When a (100) slab of LaAu2GaSn (P4/nmm, No. 129) (9.1 Å film) is calculated with DFT-LDA, the D(E) averaged from about 0.2 eV below to about 0.2 eV above EF is 0.650 states/eV per atom. We ran GGA-PBEsol on a (001) slab of Hf2PtGa2 (C2/m, No. 12) (8.6 Å film) and found that its D(E) averaged from about 0.2 eV below to about 0.2 eV above EF is 0.652 states/eV per atom. We ran r²SCAN+rVV10 on CoNi2Zn (R-3m) and found that its D(E) averaged from about 0.2 eV below to about 0.2 eV above EF is 0.980 states/eV per atom, its ⟨vF⟩ is 3.314 10⁵ m/s, its spin polarization P close to the Fermi level is -66.24 % and its highest spin moment of any atom is 1.990 μ_B. We ran rVV10+SOC on TiAuAl (I4mm) and found that its D(E) averaged from about 0.2 eV below to about 0.2 eV above EF is 0.551 states/eV per atom and its ⟨vF⟩ is 3.884 10⁵ m/s. When Nb3Rh7 (C2/m, No. 12) is calculated with HSE12s, the D(E) averaged from about 0.2 eV below to about 0.2 eV above EF is 0.565 states/eV per atom. We ran DFT-LDA on the (010) surface of YIrGe (Pnma) (8.5 Å film) and found that its D(E) averaged from about 0.2 eV below to about 0.2 eV above EF is 0.544 states/eV per atom. We ran r²SCAN on a (311) slab of L12 Ni3In (5.6 Å film) and found that its D(E) averaged from about 0.2 eV below to about 0.2 eV above EF is 0.813 states/eV per atom, its spin polarization P close to the Fermi level is -48.20 % and its highest spin moment of any atom is 0.649 μ_B. We ran r²SCAN on a (101) slab of Cr8Rh (I4/mmm, No. 139) (10.8 Å film) and found that its D(E) averaged from about 0.2 eV below to about 0.2 eV above EF is 0.980 states/eV per atom. When ScRh2Si2 (I4/mmm, No. 139) is calculated with r²SCAN+rVV10, the D(E) averaged from about 0.2 eV below to about 0.2 eV above EF is 0.399 states/eV per atom. When the (110) surface of BaPdP (I41md) (12.4 Å film) is calculated with SCAN+rVV10, the D(E) averaged from about 0.2 eV below to about 0.2 eV above EF is 0.528 states/eV per atom. When a (110) slab of La4PdAg3 (P4/mmm, No. 123) (7.9 Å film) is calculated with r²SCAN+rVV10, the D(E) averaged from about 0.2 eV below to about 0.2 eV above EF is 1.000 states/eV per atom. When a (001) slab of Mg2Zr2Zn (I4/mmm, No. 139) (10.3 Å film) is calculated with TM, the D(E) averaged from about 0.2 eV below to about 0.2 eV above EF is 0.733 states/eV per atom. We ran HSE on AgCuAl4 (P3m1) (remark: doubtful) and found that its D(E) averaged from about 0.2 eV below to about 0.2 eV above EF is 0.276 states/eV per atom. When Sc2Pd3Sn2 (R3m, No. 160) is calculated with HISS, the D(E) averaged from about 0.2 eV below to about 0.2 eV above EF is 0.491 states/eV per atom. We ran GGA-PBEsol on a (10-10) slab of Ta3V3Rh2 (R32, No. 155) (10.0 Å film) and found that its D(E) averaged from about 0.2 eV below to about 0.2 eV above EF is 1.165 states/eV per atom. When a (001) slab of RhGa4 (P-42_1c, No. 114) (13.0 Å film) is calculated with HSE12, the D(E) averaged from about 0.2 eV below to about 0.2 eV above EF is 0.205 states/eV per atom. We ran r²SCAN on a (110) film of PtAg (about 8 Å thick ({100} on the underlying cubic axes)) and found that its D(E) averaged from about 0.2 eV below to about 0.2 eV above EF is 0.631 states/eV per atom. We ran GGA-PBEsol on the (001) surface of Y2GeAs (Cmcm) (6.0 Å film) and found that its D(E) averaged from about 0.2 eV below to about 0.2 eV above EF is 0.666 states/eV per atom. We ran AM05 on the (11-20) surface of Ta3MoGa2C2 (P3m1) (7.7 Å film) and found that its D(E) averaged from about 0.2 eV below to about 0.2 eV above EF is 0.638 states/eV per atom. When FePdNi4 (C2/m) is calculated with r²SCAN, the D(E) averaged from about 0.2 eV below to about 0.2 eV above EF is 0.731 states/eV per atom, the spin polarization P close to the Fermi level is -62.24 % and the highest spin moment of any atom is 3.220 μ_B. We ran HSE on a (100) slab of V3Ru5 (Pbam, No. 55) (13.0 Å film) and found that its D(E) averaged from about 0.2 eV below to about 0.2 eV above EF is 0.340 states/eV per atom. When CoAu2AgIn (P3m1, No. 156) is calculated with HISS, the D(E) averaged from about 0.2 eV below to about 0.2 eV above EF is 0.254 states/eV per atom, the spin polarization P close to the Fermi level is -5.48 % and the highest spin moment of any atom is 2.000 μ_B. As measured, DyIr2Si2 (I4/mmm) has an ordered moment of 10 μB (for Dy, neutron diffraction and Mössbauer study). When DyIr2Si2 (I4/mmm) is calculated with r²SCAN, the D(E) averaged from about 0.2 eV below to about 0.2 eV above EF is 0.503 states/eV per atom, the spin polarization P close to the Fermi level is -44.88 % and the highest spin moment of any atom is 4.635 μ_B. When the (110) surface of Pd3InSn2 (Cmcm) (12.2 Å film) is calculated with HSE, the D(E) averaged from about 0.2 eV below to about 0.2 eV above EF is 0.394 states/eV per atom. When Co2Pt3Ni4 (C2/m, No. 12) is calculated with HISS, the D(E) averaged from about 0.2 eV below to about 0.2 eV above EF is 0.244 states/eV per atom, the spin polarization P close to the Fermi level is -22.41 % and the highest spin moment of any atom is 2.454 μ_B. When TiNiGe2 (P4/nmm) is calculated with r²SCAN, the D(E) averaged from about 0.2 eV below to about 0.2 eV above EF is 0.708 states/eV per atom. We ran vdW-DF3-opt2 on a (110) slab of ScZr2Co (Pnma, No. 62) (7.6 Å film) and found that its D(E) averaged from about 0.2 eV below to about 0.2 eV above EF is 1.328 states/eV per atom. When the (100) surface of VRh2Ga (I4/mmm) (7.8 Å film) is calculated with GGA-PBEsol, the D(E) averaged from about 0.2 eV below to about 0.2 eV above EF is 0.861 states/eV per atom, the spin polarization P close to the Fermi level is 1.47 % and the highest spin moment of any atom is 0.805 μ_B. When Pd4Ni2Ge2Si (Amm2, No. 38) is calculated with N12, the D(E) averaged from about 0.2 eV below to about 0.2 eV above EF is 0.263 states/eV per atom. We ran MGGAC on Nb5Co (Cmmm) and found that its D(E) averaged from about 0.2 eV below to about 0.2 eV above EF is 0.872 states/eV per atom. We ran r²SCAN on a (0001) slab of Ni3Ge2 (R-3m, No. 166) (6.1 Å film) and found that its D(E) averaged from about 0.2 eV below to about 0.2 eV above EF is 0.655 states/eV per atom. When a (100) slab of Ni6GeTe2 (I4mm, No. 107) (7.4 Å film) is calculated with HSEsol, the D(E) averaged from about 0.2 eV below to about 0.2 eV above EF is 0.489 states/eV per atom.